DFT results

| Compound | Symmetry | Case | Theory | Remark | Result | experiment |
|---|---|---|---|---|---|---|
| Pd-Pt compound PdPt | P4/mmm | on the lattice of PdNi | GGA-PBEsol | - | θD from elastic constants 384.4 K | - |
| ordered Ge1.5Si1.5N4 | Pm | -3% uniaxial strain along [001] | PBE0@PBE | - | calculated VBM–CBM gap 5.59 eV | - |
| cubic double perovskite strontium nickel molybdate | - | at 4.5 GPa | GGA-PBEsol | - | total magnetic moment per atom 0.20 μB/atom | - |
| ordered Hf0.5Ti0.5O2 | P21/c | - | HSE | - | calculated VBM–CBM gap 3.75 eV | Hf0.5Ti0.5O2 (orthorhombic, Pbcn): optical gap = 3.42 eV (film, annealed, indirect allowed transition, XPS Hf:Ti 0.38:0.62, optical absorption) |
| beta1-trinickel silicide | - | -1% biaxial strain in the (001) plane | PET-OMat-S (machine-learned potential) | without LO-TO splitting | top zone-centre optical mode 327 cm-1 | - |
| Ni-Ga-Bi compound Ni2GaBi | Pmn21 | +0.75% uniaxial strain along [001] | GGA-PBE | - | largest Bi–ligand distance in the first coordination shell 3.451 Å; strain averaged over the two transverse directions -0.309 % | - |
| wurtzite magnesium sulfide | P63mc | - | GGA-PBE | - | compression modulus 56 GPa | MgS (Fm-3m): bulk modulus = 78.9 GPa (powder, high-pressure equation of state) |
| In5P2As2Sb | I-4m2 | - | DFT-LDA | - | cell volume per atom 27.5 Å3/atom | - |
| B2NAs | P-6m2 | on the lattice of B2NP | HSE | doubtful: the step to a band edge, which was taken from another method's bands, may not hold here | calculated minimum direct band gap 0.505 eV | - |
| In4Ga3PAs6 | R3m | -0.5% uniaxial strain along [0001] | GGA-PBE | - | calculated VBM–CBM gap 0.00 eV | - |
| hafnium nitride | P63/mmc | - | GGA-PBEsol | - | density of states within about 0.2 eV of the Fermi energy 0.256 states/eV per atom; average Fermi velocity 5.088 10⁵ m/s | - |
| rocksalt lead telluride | - | - | r²SCAN | - | cell volume per atom 34.9 Å3/atom | volume = 33.36 Å³/atom (120 K, diffraction) |
| niobium tin sulfide (NbSnS4) | - | 2D sheet | r²SCAN | - | density of states within about 0.2 eV of the Fermi energy 0.429 states/eV per atom | - |
| cubic LaAlO3 | Pm-3m | -1% uniaxial strain along [110] | GGA-PBE | - | calculated minimum direct band gap 3.530 eV | unstrained LaAlO3 (perovskite, R-3c): band gap = 5.6 eV |
| zincblende cadmium telluride | F-43m | - | AM05 | - | calculated VBM–CBM gap 0.68 eV | band gap = 1.45 eV (bulk) |
| InScAl2O6 | P21/c | -0.5% biaxial strain in the (001) plane | HSE | - | calculated minimum direct band gap 3.546 eV | - |
| cubic titanium carbide | - | - | PW91 | - | cell volume per atom 10.2 Å3/atom | volume = 10.13 Å³/atom (diffraction) |
| Sc-Nb-Mo-Fe compound ScNbMo2Fe2 | Imm2 | +1% uniaxial strain along [010] | PW91 | - | density of states within about 0.2 eV of the Fermi energy 1.054 states/eV per atom; energy difference ΔE with respect to the unstrained lattice 1.025 meV/atom; uniaxial tensile stress (negative in compression) 2.247 GPa | - |
| rutile-type ruthenium dioxide | - | -1.2% biaxial strain in the (001) plane | r²SCAN | - | density of states within about 0.2 eV of the Fermi energy 0.456 states/eV per atom; energy difference ΔE with respect to the unstrained lattice 4.497 meV/atom; average in-plane stress (σxx + σyy)/2 (tensile > 0) -5.644 GPa | - |
| cobalt nickel silicide (CoNiSi4) | R-3m | - | GGA-PBE | - | E_f -0.44 eV atom⁻¹ | - |
| ordered In0.5Al0.5N | P3m1 | - | GLLB-SC | - | calculated VBM–CBM gap 2.07 eV | In0.5Al0.5N (alloy, wurtzite, P63mc): optical gap = 2.56 eV (film, sputtered on sapphire, degenerate n-type 10^20-10^21 cm-3, Burstein-Moss shifted) |
| TaTeSe | - | 2D sheet, +2.4% uniaxial strain in its plane, at right angles to a shortest lattice vector | r²SCAN | - | workfunction 5.20 eV | - |
| ordered W0.5Mo0.5N | Pmm2 | - | GGA-PBEsol | - | density of states within about 0.2 eV of the Fermi energy 0.514 states/eV per atom | - |
| cubic magnesium germanide | - | - | AM05 | - | lowest zone-center optical phonon frequency (negative if imaginary) 216.9 cm-1 | - |
| Sr2ZrTiO6 | I4/m | - | AM05 | - | calculated minimum direct band gap 2.687 eV | - |
| HfZrCu2Si4 | P4mm | -2% biaxial strain in the (001) plane | PET-OMat-S (machine-learned potential) | - | cell volume per atom 15.1 Å3/atom | - |
| NiPS4 | C2/m | - | DFT-LDA | - | total magnetic moment per atom 0.00 μB/atom | - |
| Al3AsSb2 | P3m1 | - | DFT-LDA | - | compression modulus 61 GPa | - |
| YAl3N4 | Cmmm | - | PET-MAD-S 1.6 (machine-learned potential) | - | E_f -1.37 eV atom⁻¹ | - |
| Ag-In-Sn compound Ag2InSn | P3m1 | - | SevenNet-0 (machine-learned potential) | - | cell volume per atom 22.7 Å3/atom | - |
| silver | Fm-3m | at 9 GPa | PET-MAD-S 1.6 (machine-learned potential) | - | cell volume per atom 16.1 Å3/atom | Ag (Fm-3m) at ambient pressure: volume = 17.06 Å³/atom (diffraction) |
| Zn2Na2CSe | P4mm | -1.5% uniaxial strain along [110] | HSE06@PBE | - | calculated minimum direct band gap 1.314 eV | - |